Simulation summary

formula & symmetry & case & lab value & theory & remark & cell volume per atom [Å^3/atom] \\
\hline
GaBNAs & P$\bar{6}$m2 & under an applied pressure of 2 GPa & - & rev-vdW-DF2 & - & 15.3 \\
BeZn2S3 & R3m & - & - & r²SCAN & - & 17.8 \\
pyrochlore Lu2Ti2O7 & Fd-3m & +1% biaxial strain in the (001) plane & - & r2SCAN+D3(BJ)-ATM & - & 11.4 \\
YTl$_2$BiSe$_3$S & Pm & - & - & r²SCAN & - & 29.0 \\
BaMgCu$_2$P$_2$ & P$\bar{3}$m1 & biaxially strained by +1% in the (11$\bar{2}$0) plane & - & HSE12s & - & 19.2 \\
Tl3VSe4 & I-43m & - & - & LDA & - & 27.1 \\
Mn6SSe2Te3 & Pm & - & - & r2SCAN+rVV10 & not the ground state & 27.9 \\
BiSbS$_3$ & Pmn2$_1$ & - & - & r2SCAN+D3(BJ) & - & 24.9 \\
NbRu$_7$ & Fmm2 & - & - & r2SCAN+D3(BJ) & - & 13.8 \\
Na$_2$Ga$_2$O$_2$SSe & Pm & biaxially strained by -1% in the (001) plane & - & PBEsol & - & 18.9 \\
Cd2HfO4 & C2/m & +1.5% biaxial strain in the (001) plane & - & LDA & - & 13.2 \\
half-Heusler ScPtSb & - & - & - & r²SCAN & - & 21.4 \\
BaSrH$_3$I & C2/m & - & - & PBEsol & - & 20.7 \\
ZrRh$_2$Cu & Fm$\bar{3}$m & - & - & r2SCAN+D3(BJ) & - & 14.8 \\
Ag2BeSiS4 & I-4 & - & - & PET-OMAD-S (machine-learned potential) & - & 18.6 \\
rhombohedral Ba2LaRuO6 & R-3 & under uniaxial strain of -2% in the [11-20] direction & unstrained Ba2LaRuO6 (P-1): volume 15.59 Å³/atom (diffraction) & PET-OMat-S (machine-learned potential) & not the ground state & 16.0 \\
AgGaSe$_2$ & P3m1 & - & AgGaSe2 (I-42d): volume 24.42 Å³/atom (diffraction) & PBEsol & - & 21.3 \\
Cu$_2$InAlS$_4$ & I$\bar{4}$ & - & - & LDA & - & 18.9 \\
BaPt$_2$In$_2$ & I4/mmm & under an applied pressure of 3 GPa & - & MACE-MPA-0 (machine-learned potential) & - & 24.0 \\
AgPN$_2$ & I$\bar{4}$2d & - & - & PET-OMat-S (machine-learned potential) & - & 11.3 \\
Ce2AuZnSi2 & P-6m2 & - & - & r²SCAN & doubtful: the cell isn't fully relaxed & 21.9 \\
LaYGaSn & Amm2 & - & - & SCAN & - & 27.8 \\
CsLiCdO$_2$ & P3m1 & - & - & MS-PBEl & - & 17.8 \\
YRuSi & P4/nmm & - & - & r2SCAN+rVV10 & - & 19.0 \\
BaCa$_3$Te$_4$ & P4/mmm & - & - & rev-vdW-DF2 & - & 35.3 \\
Mg$_2$AgGaTe$_4$ & I$\bar{4}$2m & - & - & TM & - & 31.5 \\
CuPt$_4$ & I4/m & biaxially strained by -1.6% in the (001) plane & - & HSE06 & - & 14.5 \\
Zr$_2$AuAg & Pmm2 & - & - & PET-OMat-S (machine-learned potential) & - & 19.8 \\
InAl$_4$Sb$_5$ & I$\bar{4}$ & - & - & r²SCAN & - & 30.5 \\
tetragonal CsZn4BiAs2 & P4/mmm & under uniaxial strain of -2% in the [001] direction & - & r²SCAN & - & 25.1 \\
CuIn & P6$_3$/mmc & -1.5% strain applied along the [1$\bar{1}$00] axis & - & PBEsol & - & 18.2 \\
Nb$_2$Co & I4/mcm & - & - & optB88-vdW & - & 15.6 \\